Computed values

PET-OMat-S (machine-learned potential) gives BaSrTi2O6 [Fm-3m] (-1.5% uniaxial strain along [111]) an average volume per atom of 12.6 Å³ per atom.

PBEsol gives Ga3Al [P4/mmm, No. 123] a mean density of states in a window of roughly ±0.2 eV centred on E_F of 0.378 states/eV per atom.

PBEsol predicts that LaYGa2O6 [P4/mmm, No. 123] (at 9 GPa) has an average electron effective mass of 0.50 m0.

r2SCAN predicts that ThPt2Si2 [I4/mmm, No. 139] ((100) biaxial strain, ε = -3.6%) (remark: without LO-TO splitting) has a highest phonon wavenumber at q = 0 (without LO–TO splitting) of 469 1/cm.

PBE predicts that argutite (GeO2) ((001) biaxial strain, ε_∥ = +2%, ε_⊥ = 0) (remark: without LO-TO splitting) has a highest phonon wavenumber at q = 0 (without LO–TO splitting) of 743 1/cm. Experimentally, unstrained GeO2 (rutile-type, P42/mnm) has a highest zone-centre phonon of 873 cm⁻¹ (300 K, micro-Raman spectroscopy).

LAK predicts that MoSSe [Cm, No. 8] ((100) biaxial strain, ε = -1.2%) has a calculated min. direct gap of 1.287 eV.

PBE gives a sheet of BiTaSe4 a mean density of states in a window of roughly ±0.2 eV centred on E_F of 0.299 states/eV per atom.

r2SCAN gives MnFeNi2 [Pmmm] a mean density of states in a window of roughly ±0.2 eV centred on E_F of 0.554 states/eV per atom, a Fermi velocity averaged over the Fermi surface of 4.600 10⁵ m/s, a spin polarization around the Fermi energy of -49.70 % and a maximum local spin moment of 3.763 μ_B.

PW91 predicts that K2NiF4-type Sr2TiO4 ((110) biaxial strain, ε = -1%) has an average volume per atom of 13.7 Å³ per atom. Experiment gives unstrained Sr2TiO4 (I4/mmm) a volume of 13.58 Å³/atom (diffraction).

PBEsol predicts that hexagonal diamond Sn has a mean density of states in a window of roughly ±0.2 eV centred on E_F of 0.054 states/eV per atom, a G_VRH of 22.89 GPa, a Young's modulus E in the Hill approximation of 58.19 GPa, a C11 of 75.96 GPa, a C12 of 29.35 GPa and a C13 of 20.63 GPa. Measurements on Sn (I41/amd) find a Young's modulus of 55 GPa (polycrystal, rolled). Measurements on Sn (β, I41/amd) find a shear modulus of 18.4 GPa (293 K).

r2SCAN+D3(BJ) gives InGa3Se3S [P3m1, No. 156] ((0001) biaxial strain, ε_∥ = +2%, ε_⊥ = 0) a mean nearest-neighbor separation of 2.486 Å, a shortest Ga–neighbor distance in the first coordination shell of 2.418 Å and a distance from gallium to the furthest atom in its first coordination sphere of 2.619 Å.

revPBE+D3(BJ) gives Mg3ZnO4 [P4/mmm, No. 123] (uniaxial [001] strain of -4.5%, laterally clamped) an E(ε) − E(0) of 23.77 meV atom⁻¹ and a σ_uniaxial (tensile > 0) of -19.18 GPa.

PET-OMAD-S (machine-learned potential) gives Ti2CS [P6_3/mmc, No. 194] an average volume per atom of 12.1 Å³ per atom. In the lab, Ti2CS (P63/mmc) shows a volume of 12.49 Å³/atom (diffraction).

PBE+rVV10L predicts that FeB-type TiSi [Pnma] has a mean density of states in a window of roughly ±0.2 eV centred on E_F of 0.309 states/eV per atom.

PBE+U predicts that NaMn2BiO4 [P4/nmm, No. 129] has a maximum local spin moment of 4.530 μ_B.

PBE+D3(BJ) predicts that Ta2SnS6 [C2/m] has an average of the 4 shortest interatomic distances from the Sn site of 2.728 Å.